Calculated properties

We ran DFT-PBEsol on ordered Hf<sub>0.5</sub>Ti<sub>2.5</sub>In (Cmmm) (remark: doubtful: the average over energy may be far from the value at the Fermi level itself, and can even change the other way) and found that its density of states within about 0.4 eV of the Fermi level is 1.114 states/eV per atom.
We ran DFT-HSE06 on CaYPd<sub>6</sub>Au<sub>4</sub> (Immm) and found that its density of states within about 0.4 eV of the Fermi level is 0.333 states/eV per atom and its highest zone-centre vibration of the computed cell is 254.2 cm⁻¹.
When Ba2F5 (Ibam) is calculated with AM05, the density of states within about 0.4 eV of the Fermi level is 1.067 states/eV per atom.
When HfNb<sub>2</sub>Ni<sub>6</sub>Ga<sub>3</sub> (Immm) is calculated with HISS, the density of states within about 0.4 eV of the Fermi level is 0.405 states/eV per atom.
When ordered Sc2Hf0.5Ti0.5Co3 (I4/mmm) is calculated with vdW-DF2, the density of states within about 0.4 eV of the Fermi level is 0.628 states/eV per atom, the spin polarisation near the Fermi level is 21.43 % and the largest spin moment on one atom is 0.685 μB.
We ran vdW-DF on Sr<sub>2</sub>Pd<sub>2</sub>Au<sub>2</sub>Si<sub>3</sub>Ge (C2) and found that its density of states within about 0.4 eV of the Fermi level is 0.434 states/eV per atom.
We ran DFT-r2SCAN on Co<sub>2</sub>Al<sub>2</sub>PbSi (Imma) (in the unit cell of Co<sub>2</sub>Al<sub>2</sub>SiGe) and found that its density of states within about 0.4 eV of the Fermi level is 0.488 states/eV per atom.
When NbMnCoGa (F-43m) is calculated with DFT-PBEsol, the density of states within about 0.4 eV of the Fermi level is 0.596 states/eV per atom and the highest zone-centre vibration of the computed cell is 284.7 cm⁻¹.
When MnGa4 (Im-3m) (at 4 GPa) is calculated with DFT-PBEsol, the density of states within about 0.4 eV of the Fermi level is 0.417 states/eV per atom, the highest zone-centre vibration of the computed cell is 371.6 cm⁻¹ and the largest spin moment on one atom is 0.938 μB. In the lab, MnGa4 (cubic PtHg4 type, Im-3m) at ambient pressure shows an ordered moment of 0.8 μB (for Mn, 1.5 K, neutron powder diffraction).
When In<sub>4</sub>Ga<sub>2</sub>N<sub>5</sub>As (P3m1) is calculated with DFT-HSE06, the density of states within about 0.4 eV of the Fermi level is 0.092 states/eV per atom.
When L10 MnPd (ε_[001] = +3%, uniaxial) is calculated with HSEsol, the density of states within about 0.4 eV of the Fermi level is 0.244 states/eV per atom, the highest zone-centre vibration of the computed cell is 216.6 cm⁻¹, the largest spin moment on one atom is 4.462 μB, the energy relative to the unstrained cell is 4.607 meV/atom and the uniaxial stress, positive in tension is 3.180 GPa. Experiment gives unstrained MnPd (CuAuI type, P4/mmm) an ordered moment of 4.4 μB (for Mn, 298 K, neutron diffraction).
We ran r2SCAN+rVV10 on VNi (P2/m) (on the lattice of VRh) and found that its density of states within about 0.4 eV of the Fermi level is 1.314 states/eV per atom.